r²SCAN gives IrO2 (space group P4_2/mnm) (-2% uniaxial strain along [110]) a volume of 10.5 Å³/atom. In the lab, unstrained IrO2 (P42/mnm) shows a volume of 10.68 Å³/atom (diffraction). r2SCAN+D3(BJ)-ATM+SOC predicts that Pt2Cu5Ag (space group I4/mmm) has a density of states within about 0.4 eV of the Fermi level of 0.400 states/eV per atom. r2SCAN-L predicts that Cs5AgBr4 (space group I4/mmm) has a computed band gap of 1.76 eV. PBEsol gives SrPt3Si2 (space group P6/mmm) (on the lattice of SrPt3Ga2) a computed band gap of 0.00 eV. r2SCAN+SOC predicts that SrAg2PtGe (space group I4mm) has an energy of formation of -0.39 eV/atom. PBEsol predicts that In4BSb5 (space group R3m) has a bulk modulus of 47 GPa. r2SCAN+rVV10 predicts that W3SSe5 (space group P3m1) (remark: without LO-TO splitting) has a top optical phonon of 364 cm-1. PBEsol gives Sr2IrGe (space group Amm2) a Poisson's ratio (Hill average) of 0.308, a longitudinal speed of sound in a polycrystal of 3.286 km/s, a transverse speed of sound in a polycrystal of 1.732 km/s and an elastic Debye temperature of 191.6 K.